Simulation summary

r2SCAN run on ordered Na0.5Li0.5MgZn2GaO5 in P2_1 finished: E_form = -2.07 eV per atom
r2SCAN run on TiTa2Fe2CoAs3 in Imm2 finished: E_form = -0.53 eV per atom
r2SCAN run on Fe2Co7Al6 in R-3m finished: E_form = -0.35 eV per atom
r2SCAN run on Sc4Zr2SiN8 in C2/m finished: E_form = -1.72 eV per atom
r2SCAN run on Ni5As3 in C2/c finished: E_form = -0.19 eV per atom
r2SCAN run on Ba3Ge2N4 in C2/m finished: E_form = -0.54 eV per atom
r2SCAN run on MnInN2 in I-42d finished: E_form = -0.16 eV per atom
r2SCAN run on LiNb3O6 in P6_3/mcm finished: E_form = -2.58 eV per atom
r²SCAN+rVV10 run on InSe in Pnnm finished: E_form = -0.64 eV per atom [experiment: InSe (R3m): formation enthalpy -118 kJ/mol (powder, 298 K, standard enthalpy from Barin's thermochemical tables)]
PBEsol run on fluorite-type CoSi2 in Fm-3m finished: E_form = -0.58 eV per atom [experiment: formation enthalpy -24.6 kcal/mol (298 K)]
r²SCAN+rVV10 run on InIr3Te2S3 in P212121 finished: E_form = -0.40 eV per atom
r2SCAN run on CeGd3O6 in Ia-3 finished: E_form = -3.71 eV per atom
r²SCAN+rVV10 run on CsRh4ZnAs3 in P4/mmm finished: E_form = -0.51 eV per atom
r2SCAN run on HfTaB4 in Immm finished: E_form = -0.88 eV per atom
r²SCAN+U run on MnIn11W12O48 in Cmmm finished: E_form = -2.08 eV per atom
r2SCAN run on Zr8O3N in C2/m finished: E_form = -1.78 eV per atom
r2SCAN run on Bi2IrO6 in P42/mnm finished: E_form = -1.01 eV per atom
r2SCAN run on Ruddlesden–Popper Ba3Sn2O7 finished: E_form = -2.55 eV per atom
r²SCAN+rVV10 run on Sc4AlZrN4 in P6_3/mmc finished: E_form = -1.85 eV per atom
r²SCAN+rVV10 run on NaLi2Mg6Ga3Te12 in I-42m finished: E_form = -0.85 eV per atom
r2SCAN run on YNi4B in P6/mmm, spin polarisation off finished: E_form = -0.46 eV per atom
r²SCANh run on ordered Hg0.75Cd0.25S in I-42m finished: E_form = -0.39 eV per atom
r²SCAN+U+rVV10 run on CuP2O6 in C2/c finished: E_form = -2.06 eV per atom
r2SCAN run on Ce4NiSb4 in P6_3/mmc finished: E_form = -1.23 eV per atom